Calculated properties

Calculations on InGa5BP7 [R3m] with PET-OMAD-S (machine-learned potential) yield a heat of formation of -0.2 eV/atom.
With r2SCAN+D3(BJ), we obtain for C9H5N [P-1] (at 4 GPa) a calculated band-gap energy of 2.9 eV.
Calculations on Zn2MgCl6 [No. 12] with rVV10 (remark: without LO-TO splitting) yield a top zone-centre optical mode of 317 cm⁻¹.
With PET-OMat-S (machine-learned potential), we obtain for FeCoPtNi [P2/m] (+1% biaxial strain in the (100) plane) a mean atomic volume of 13 Å³/atom.
With r2SCAN+D3(BJ), we obtain for CH4N2Se [No. 26] (sheared by +5.4% between the [100] and [001] axes) (remark: doubtful) a reciprocal of the direction-averaged inverse hole effective mass of 1.144 m₀.
With DFT-r2SCAN, we obtain for Zn8Y3Ca [No. 160] a mean atomic volume of 19 Å³/atom.
Calculations on Ir5Ti [No. 216] (in the TiCo5 lattice) with DFT (LDA) yield a density of states within about 0.2 eV of the Fermi energy of 0.870 states/eV per atom.
Calculations on Y2O3 [No. 60] with TPSS (remark: doubtful: it includes the strain energy of another functional's geometry) yield an energy per atom referenced to the Ia-3 structure of 62.10 meV per atom.
Calculations on AgReO4 [I41cd] with MACE-MPA-0+D3(BJ) (machine-learned potential) yield a single-crystal elastic constant C44 of 6.73 GPa, a polycrystalline Poisson's ratio ν (Hill average) of 0.380, an isotropic aggregate VP of 2.781 km/s, a speed of sound (shear waves, polycrystal) of 1.224 km/s and a θD from the mean sound velocity of 157.8 K.
Calculations on InAl3S4F4 [No. 156] with r2SCAN+rVV10 yield a calculated band-gap energy of 3.8 eV.
Calculations on Sc2CaO4 [No. 227] with DFT-HSE06 yield a calculated band-gap energy of 5.6 eV.
With PET-OMAD-S (machine-learned potential), we obtain for InGa3P3Sb [P3m1] (remark: without LO-TO splitting) a top zone-centre optical mode of 357 cm⁻¹.
With DFT-HSE06, we obtain for CuW2Ta [No. 225] (remark: doubtful) a mean carrier speed at the Fermi energy of 2.990 10⁵ m/s.
Calculations on MnSr2N2O8 [No. 12] with DFT-PBEsol yield a heat of formation of -1.3 eV/atom.
Calculations on ordered Hf0.5Zr0.5V2 [No. 8] with PET-OMAD-S (machine-learned potential) yield a lowest zone-centre optic mode frequency (negative when imaginary) of 74.85 cm⁻¹.
Calculations on Pd3CaGe [No. 74] with PET-OMat-S (machine-learned potential) yield a heat of formation of -0.6 eV/atom.
Calculations on C17H13F3O5S [No. 2] (at 2 gigapascals) with r2SCAN+D3(BJ) (remark: without LO-TO splitting) yield a top zone-centre optical mode of 3273 cm⁻¹.
Calculations on AlCd2AgSe4 [No. 1] (P1 chemical order, 54% hetero-pairs) with DFT-HSE06 yield a calculated band-gap energy of 0.8 eV.
In experiments on CO2 (Pa-3), the volume is 14.82 Å³/atom (150 K, diffraction). With HSE06+D3, we obtain for CO2 [No. 62] (remark: doubtful: two programs disagree under rVV10) a mean atomic volume of 15 Å³/atom.
With DFT-HSE06, we obtain for CuAg2Sr2O2Se2 [No. 139] a density of states within about 0.2 eV of the Fermi energy of 0.121 states/eV per atom.
With GW (G0W0 from r2SCAN), we obtain for C12H6N2O2S2 [P21/c] a calculated band-gap energy of 2.5 eV.
With DFT-r2SCAN, we obtain for In5CoHf [No. 123] a ρ of 9.303 g/cm3, an average distance from each atom to its closest neighbor of 2.793 Å, an a of 4.466 Å, a lattice constant c of 7.262 Å and a mean distance between the cobalt site and the 8 closest atoms of 2.660 Å.
Calculations on C2GeSi [R3m] with r2SCAN+rVV10 yield an a of 2.895 Å, a lattice constant c of 39.64 Å, a ρ of 4.320 g/cm3, an average distance from each atom to its closest neighbor of 1.848 Å, a min. C–1NN distance of 1.540 Å and a longest C–neighbour distance in the first coordination sphere of 1.850 Å.
Calculations on ZnCdMg2S4 [No. 156] ((0001) biaxial strain, ε = +1.2%) with DSH yield a calculated band-gap energy of 3.7 eV.